Pb₃SnSb₂Te₄ (space group R3̄m, No. 166) by r²SCAN+rVV10 → average volume per atom 32.6 Å^3/atom
LaHfN₂F (space group I4/mcm, No. 140) by HSE06 → average volume per atom 14.4 Å^3/atom
LiB₆C (space group Amm2, No. 38) by PBE → average volume per atom 7.6 Å^3/atom
ZrNb₃O₆ (space group R3̄, No. 148) by r2SCAN → average volume per atom 14.1 Å^3/atom
La₃Sn₂Si (space group C2/m, No. 12) by r2SCAN → average volume per atom 30.2 Å^3/atom
LaNiPdP₂ (space group I4̄m2, No. 119), spin-restricted by r2SCAN → average volume per atom 16.5 Å^3/atom
UIrPtGaSi (space group P4/nmm) by r2SCAN → average volume per atom 17.6 Å^3/atom
HgBrCl (space group Pnma) by r²SCAN+D4 → average volume per atom 29.8 Å^3/atom
KSrIr₄Ge₄ (space group P4/mmm, No. 123), spin-restricted by r2SCAN → average volume per atom 19.8 Å^3/atom
CuPt₃AuS₄ (space group P2₁, No. 4) by PBEsol → average volume per atom 17.2 Å^3/atom
K₄Fe₃Cl₁₂ (space group I4/mmm, No. 139) by r²SCAN+U+rVV10 → average volume per atom 24.8 Å^3/atom
C₂N₂Se₂ (space group P2₁2₁2, No. 18) by r²SCAN+D4 → average volume per atom 20.1 Å^3/atom [experiment: C2N2Se2 (P212121): volume 21.17 Å³/atom (125 K, diffraction)]
Th₃N₄ (space group R3̄m, No. 166) by PBEsol → average volume per atom 16.5 Å^3/atom [experiment: volume 16.96 Å³/atom (diffraction)]
Cs₂Ag₂F₉ (space group C2/m, No. 12) by r2SCAN → average volume per atom 20.1 Å^3/atom
NaMnCl₄ (space group R3̄, No. 148) by r²SCAN+U → average volume per atom 25.4 Å^3/atom
CoMn2F6 (space group C2/c) by r²SCAN+U → average volume per atom 11.1 Å^3/atom
wurtzite-derived ZnSiN₂ by HSE06 → average volume per atom 10.3 Å^3/atom
RbLa₂F₇ (space group P3̄m1, No. 164) by r²SCAN+rVV10 → average volume per atom 15.8 Å^3/atom
KGa(SO₄)₂ (space group P3̄, No. 147) by HSE06 → average volume per atom 13.6 Å^3/atom
K₂Pb₂Si₂O₉ (space group Cmcm, No. 63) by r2SCAN → average volume per atom 14.7 Å^3/atom
Ce₄AuN₄Br₃ (space group P4mm, No. 99) by r2SCAN → average volume per atom 20.3 Å^3/atom
CuFeS₂ (space group P4₁2₁2, No. 92) by r2SCAN → average volume per atom 18.6 Å^3/atom [experiment: CuFeS2 (I-42d): volume 18.22 Å³/atom (diffraction)]
(NH₄)₂B₄O₇·H₂O (space group Cc, No. 9) by r²SCAN+rVV10 → average volume per atom 9.1 Å^3/atom
Cs8Mn5F24 (space group P4/mmm) by r²SCAN+U → average volume per atom 18.8 Å^3/atom